First-principles data

We ran PBEsol on CaF2-type CoSi2 and found that its cell volume per atom is 12.5 Å³/atom. Experiment gives it a volume of 12.87 Å³/atom (diffraction).